[GGA-PBEsol] orthorhombic Ti2MoSn in Cmcm (remark: doubtful): dimensionless electron–phonon coupling λel-ph = 0.184, electron mean free path at room temperature = 6.973 nm
[DFT-LDA] D019 Fe3Sn in P63/mmc, +2.4% biaxial strain in the (0001) plane: cell volume per atom = 13.1 Å³ per atom [expt.: unstrained Fe3Sn (P63/mmc): volume = 13.98 Å³/atom (diffraction)]
[optB88-vdW] orthorhombic Cr5Te in Cmmm, under an applied pressure of 8 GPa: calculated VBM–CBM gap = 0.00 eV
[PBEsol+DMFT] cubic Ti3Ge in Pm-3m: largest long-lived d-shell local moment in the paramagnetic state = 0.287 μB, largest instantaneous d-electron local moment = 1.668 μB, effective mass enhancement = 1.283
[HSE] LiO in P-62m: calculated Eg (direct) = 5.110 eV [expt.: LiO (P63/mmc): optical gap = 3.0 eV (powder, 295 K, UV/Vis diffuse reflectance)]
[PET-MAD-S 1.6 (machine-learned potential)] Ba3In2O6 in I4/mmm, +4.5% shear strain between [110] and [001] (remark: without LO-TO splitting): highest Γ-point phonon frequency = 584 cm-1
[r2SCAN+SOC] cubic NbAgCu4 in F-43m: density of states within about 0.2 eV of the Fermi energy = 0.465 states/eV per atom
[DFT-LDA] monoclinic ScInSb2Se2Te4 in Pm: density of states within about 0.2 eV of the Fermi energy = 0.131 states/eV per atom
[r²SCAN] tetragonal HfZr2TiO8 in P-42m, biaxially strained by +0.5% in the (100) plane: cell length c = 5.088 Å, mass per unit volume = 6.806 g cm⁻³, mean nearest-neighbour distance = 1.998 Å, shortest Zr–neighbor distance in the first coordination shell = 2.095 Å, maximum distance from Zr to its first-shell neighbors = 2.353 Å, strain perpendicular to the (100) plane = -0.365 %
[SevenNet-l3i5 (machine-learned potential)] tetragonal Mg4RhNi in P4/mmm (remark: without LO-TO splitting): highest Γ-point phonon frequency = 285 cm-1
[HSE06+BSE] ferroelectric orthorhombic hafnia, biaxially strained by +1% in the (100) plane: Eb^exc of the direct-exciton ground state = 0.658 eV, lowest dipole-allowed exciton energy = 5.634 eV, n_BSE(589 nm) = 2.248 [expt.: unstrained HfO2 (phase not stated): refractive index = 1.95 (infrared)]
[MACE-MPA-0 (machine-learned potential)] cubic RbCaIrH6 in F-43m (remark: without LO-TO splitting): highest Γ-point phonon frequency = 2024 cm-1
[PBEsol+DMFT] tetragonal MgRuNi2C in P4/mmm: largest long-lived d-shell local moment in the paramagnetic state = 0.105 μB, largest instantaneous d-electron local moment = 1.434 μB, effective mass enhancement = 1.340
[PBEsol0+SOC] MgHg2ZnS4 in I-42m: cell volume per atom = 22.6 Å³ per atom
[HSE] CsRb2ScP2O8 in P-3m1: calculated Eg (direct) = 6.294 eV
[SCAN+rVV10] AlBN2 in P3m1, +6.75% shear strain between [11-20] and [1-100]: strain energy Es = 14.44 meV per atom, shear stress σs = 7.137 GPa
[HSEsol] trigonal NiPtBi2 in P-3m1: density of states within about 0.2 eV of the Fermi energy = 0.458 states/eV per atom, average vF = 8.619 10⁵ m/s
[HSE06+BSE] trigonal MgAs2O6 in P-31m: n_BSE(589 nm) = 1.913
[r²SCAN] tetragonal ScInAl2N4 in P-4m2, biaxially strained by -1.2% in the (100) plane: cell length c = 9.248 Å, mass per unit volume = 4.517 g cm⁻³, mean nearest-neighbour distance = 1.959 Å, shortest N–neighbor distance in the first coordination shell = 1.900 Å, maximum distance from N to its first-shell neighbors = 2.133 Å, strain perpendicular to the (100) plane = 0.832 %
[GGA-PBEsol] Sn8PbGe in P4/m: E_form = 0.03 eV/atom
[DFT-LDA] CsZnTlF4 in I4mm (remark: without LO-TO splitting): highest Γ-point phonon frequency = 408 cm-1
[r²SCAN] monoclinic InZr2N3 in C2/m: calculated VBM–CBM gap = 0.00 eV
[HSE] orthorhombic Fe2CoNi in F222: magnetization M = 2.19 μB/atom
[MACE-MPA-0 (machine-learned potential)] SrGaN in P4/nmm, -3% uniaxial strain along [100] (remark: without LO-TO splitting): highest Γ-point phonon frequency = 610 cm-1